Computed values

Task: estimate the DFT-r2SCAN result for beta-pyrochlore CsW2O6.
Answer: maximum local magnetic moment 0.23 μ_B, magnetization 0.08 T, magnitude of the spin polarisation of the Fermi-level density of states 100 % and E(lowest non-FM order) − E(FM) 11 meV per magnetic atom

Task: estimate the DFT-r2SCAN result for the (10-1) surface plane of monoclinic scandium cobalt iridium arsenide Sc16Co24Ir7As [C2/m].
Answer: specific surface energy 2.00 J/m^2

Measurements on Sr3MgSi2O8 (P21/c) find a volume of 12.78 Å³/atom (diffraction).
Task: estimate the DFT-r2SCAN result for Sr3MgSi2O8 [C2/c].
Answer: mean atomic volume 12.8 Å3/atom

In the lab, NaAlH4 (I41/a) shows a volume of 11.92 Å³/atom (diffraction).
Task: estimate the DFT-HSE06 result for tetragonal sodium alanate.
Answer: mean atomic volume 11.4 Å3/atom

Task: estimate the r²SCAN+rVV10 result for BaRh4As12 [Im-3].
Answer: D_calc 7.57 g cm⁻³, decomposition energy ΔEd (compound minus competing phases) 24 meV atom⁻¹, cohesive energy 4.25 eV atom⁻¹ and N(EF) 0.44 per eV per atom

Q: What does the study of doping limits (r²SCAN, against HSE06's band edges) give for AgCuAl2Se4 [I-4]?
A: The p-type doping limit relative to the valence band maximum is -0.11 eV, the n-type doping limit below the CBM is 1.04 eV and the higher of the two doping limits, each measured into the gap from its band edge is 1.04 eV.

Q: What does BEEF-vdW give for hexagonal gadolinium yttrium oxide GdYO2 [P63/mmc]?
A: The heat of formation is -2.92 eV atom⁻¹.

Task: estimate the DFT-r2SCAN result for the (401) surface plane of monoclinic hafnium zirconium nitride Hf5Zr2N2 [C2/m].
Answer: work function 3.65 eV

Task: estimate the DFT-HSE06 result for monoclinic barium copper sulfide Ba2Cu2S3 [C2/m].
Answer: net spin moment 0.00 μB per atom

Q: What does DFT-r2SCAN give for monoclinic manganese germanide Mn13Ge2 [C2/m] (elements: metals)?
A: The lowest antisite pair formation energy is 0.23 eV.

Task: estimate the DFT-HSE06 result for orthorhombic calcium yttrium oxide CaY2O4 [Pnma] (carriers: both).
Answer: smallest HSE06-calculated vertical energy distance from the hole band to the next band near the VB edge 0.00 eV

Task: estimate the r²SCAN, with HSE06's ε∞ result for Gd3FeO6 [Cmc21].
Answer: static dielectric constant ε0 14.9

Q: What does the study of doping limits (r²SCAN, against HSE06's band edges) give for rhombohedral cobalt tin sulfide Co2Sn3S3 [R-3]?
A: The n-type doping limit below the CBM is 0.099 eV and the p-type doping limit relative to the valence band maximum is -0.66 eV.

Task: estimate the DFT-r2SCAN result for tetragonal intermetallic Fe11Os5 [P4/mmm].
Answer: lowest antisite pair formation energy -0.15 eV

Task: estimate the DFT-r2SCAN result for the (110) surface plane of Heusler Co2FeSi.
Answer: specific surface energy 2.32 J/m^2

In experiments on Sr2MnO4 (I4/mmm), the bulk modulus is 129 GPa (layered perovskite, quoted from earlier high-pressure experiment).
Q: What does r²SCAN+U give for tetragonal strontium manganese oxide Sr2MnO4 [I4/mmm]?
A: The bulk modulus is 138 GPa.

Task: estimate the DFT-r2SCAN result for the (101) surface plane of tetragonal strontium tin chloride Sr3SnCl8 [I4/mmm].
Answer: specific surface energy 0.30 J/m^2

Task: estimate the RPA, on RPBE's structures result for the (010) surface of ScZn11Al [C2/m] (sites: 1) (remark: relaxed again to a volume 8% larger than its try's).
Answer: adsorption energy ΔE_ads of Cl at the random-phase approximation (RPA) level -1.56 eV, OH adsorption energy (RPA) -0.81 eV and RPA adsorption energy of Cl relative to that of OH -0.75 eV

Q: What does DFT-r2SCAN give for the (112) surface of La4SbTe7 [P-4m2]?
A: The specific surface energy is 0.44 J/m^2.

Task: estimate the DFT-r2SCAN result for the (11-20) surface plane of hexagonal intermetallic ThCd3 [P63/mmc].
Answer: specific surface energy 0.98 J/m^2

Task: estimate the DFT-r2SCAN result for orthorhombic niobium molybdenum boride Nb15MoB16 [Cmm2].
Answer: bulk modulus 276 GPa

Task: estimate the DFT-r2SCAN result for the (010) surface plane of orthorhombic intermetallic FeCo5 [Cmmm].
Answer: work function 4.43 eV

Q: What does DFT-r2SCAN give for InAl2N3 [Cmc21]?
A: The net spin moment is 0.00 μB per atom.

In experiments on PbBi4S7 (orthorhombic), the density is 6.97 g/cm³.
Q: What does r²SCAN+rVV10 give for monoclinic lead bismuth sulfide PbBi4S7 [Cm]?
A: The D_calc is 6.78 g cm⁻³, the decomposition energy ΔEd (compound minus competing phases) is 8 meV atom⁻¹ and the cohesive energy is 3.39 eV atom⁻¹.

Task: estimate the DFT-r2SCAN result for trigonal lithium gadolinium copper antimonide LiGdCu2Sb2 [P3m1].
Answer: mean atomic volume 20.1 Å3/atom

Q: What does r²SCAN+rVV10 give for monoclinic Zn2Sn2Sb3As [C2]?
A: The calculated smallest direct band-gap energy Eg,dir is 0.13 eV.

Task: estimate the B3LYP result for monoclinic magnesium zinc bismuth arsenide Mg7Zn16BiAs16 [C2/m].
Answer: heat of formation -0.35 eV atom⁻¹

Task: estimate the DFT-r2SCAN result for Mg8Al15OsO32 [R-3m].
Answer: modulus of rigidity (G) 102 GPa and Young modulus 261 GPa

Q: What does DFT-r2SCAN give for orthorhombic intermetallic MgCoAl2 [Cmcm]?
A: The heat of formation is -0.18 eV atom⁻¹.

Q: What does r²SCAN+D4 give for orthorhombic tantalum niobium tungsten sulfide TaNbW2S8 [Pmm2]?
A: The bulk modulus is 54 GPa.

Q: What does HSEsol give for tetragonal Sc2SiSe [I41/amd]?
A: The D_calc is 4.12 g cm⁻³ and the decomposition energy ΔEd (compound minus competing phases) is 59 meV atom⁻¹.

Q: What does r²SCAN+U give for monoclinic strontium nickel rhodium oxide Sr16Ni15RhO48 [Cm]?
A: The mean atomic volume is 12.1 Å3/atom.